Computed values

- V2CuBaO7 (Pnma, no. 62): r²SCAN+U highest Γ-point phonon frequency without LO–TO splitting 1071 cm-1, relative contribution of the strongest band to the total infrared intensity 33 %, I_IR of the most intense line 2838 km/mol per formula unit, total integrated infrared absorption intensity per unit volume 54.70 km/mol per Å³
- Ge2AsTe4 (C2/m, no. 12), (20-1) surface: r²SCAN+rVV10 E_vac − E_F 4.77 eV
- Au2TbSi2 (I4/mmm, no. 139): r2SCAN meta-GGA ΔE_f -0.61 eV per atom
- Mg2TaN3 (Cmc21): Kwant, on bands from HSE06 with spin-orbit coupling (remark: or more, for an indirect gap, without phonons) area-specific tunnel resistance at V = 0 5 log₁₀ of Ω cm²
- GaCe6S12 (R-3, no. 148): r²SCAN+rVV10 (remark: the magnetic order is undecided) site magnetic moment (max.) 0.56 μB, saturation magnetization 0.08 T, absolute value of the spin polarization at E_F 100 %, magnetic energy difference ΔE = E_other − E_FM (lowest-energy other order) 2 meV per magnetic atom
- YInO3 (Ibca): HSE06 hybrid DFT calculated smallest direct band-gap energy E_g,dir 3.62 eV, calculated band gap including spin-orbit coupling 3.62 eV; vs observed: YInO3 (P63cm): band gap = 3.8 eV (powder, diffuse reflectance edge)
- RuSmGe (P4/nmm, no. 129): r2SCAN meta-GGA ħω_p (r²SCAN) 3.20 eV, ρ(300 K) for 8 nm × 8 nm wire from r2SCAN 71.0 uOhm cm, phonon contribution to the resistivity at 77 K (Ziman formula, r2SCAN meta-GGA) 10.61 uOhm cm, Drude mean free time of electrons at 300 K from the r2SCAN functional 8.2 fs, temperature coefficient of the phonon-limited resistivity at 300 K in r2SCAN 0.352 % per K, ratio of the largest to the smallest principal resistivity 1.11
- ordered SrIn0.5Al1.5 (Cm, no. 8): phonons alone in r²SCAN, at 300 K r2SCAN electron mean free path at 300 K, including any spin-orbit correction 16.9 nm, ρ_ph(300 K) from r2SCAN with any SOC correction 33.03 uOhm cm
- CuSc3 (Pnma, no. 62), (110) surface: r2SCAN meta-GGA surface energy γ 1.52 J m-2
- GaLuO3 (P63cm, no. 185): HSE06 hybrid DFT calculated smallest direct band-gap energy E_g,dir 4.64 eV, calculated band gap including spin-orbit coupling 4.60 eV
- Cu4LaSr2O8 (Cmmm, no. 65): r2SCAN meta-GGA atomic volume 13.2 Å³ per atom
- AgZn2InTe4 (I-42m): Boltzmann equation in r²SCAN wave-like tunneling fraction of the lattice thermal conductivity at 300 K from the Boltzmann transport equation with r2SCAN 2.26 %, lattice thermal conductivity anisotropy ratio κ_max/κ_min at 300 K (BTE, r2SCAN) 1.07, κ_lat along the lowest-conductivity axis (T = 300 K, BTE, r²SCAN) 3.63 W/m·K, mean relative phonon linewidth at 300 K (BTE, r2SCAN) 1.68 %, average lattice thermal conductivity at 300 K (r2SCAN) 3.79 W/m·K
- ZnMn2Se4 (Fd-3m): r2SCAN meta-GGA calculated density 5.39 g/cm^3, signed distance to the hull of all other phases (positive above) 33 meV/atom, E_coh 3.35 eV per atom, Fermi-level density of states 0.39 per eV per atom
- In4RhPr (Pmma, no. 51), (101) surface: r²SCAN+rVV10 E_vac − E_F 3.94 eV
- PbSiO4 (I-4, no. 82): r2SCAN meta-GGA calculated density 4.63 g/cm^3, signed distance to the hull of all other phases (positive above) 223 meV/atom, E_coh 4.91 eV per atom
- BiPtSc (F-43m, no. 216), (331) surface: r2SCAN meta-GGA surface energy γ 1.26 J m-2